Simulation summary

Yb2Ti2O7 (space group Fd-3m) | r2SCAN meta-GGA | enthalpy of formation: -3.44 eV per atom
hexagonal Ce3Al | vdW-DF2 | enthalpy of formation: -0.21 eV per atom [lab value: formation enthalpy -110 kJ/mol, or -0.28 eV per atom (give or take 0.02, at 300 K, by direct isoperibol calorimetry)]
Cs2Ba3(P2O7)2 (space group P212121) | r2SCAN meta-GGA | enthalpy of formation: -2.85 eV per atom
tetragonal Pb4Ga4GeS12 (space group P-421c, #114) | RPBE | enthalpy of formation: -0.57 eV per atom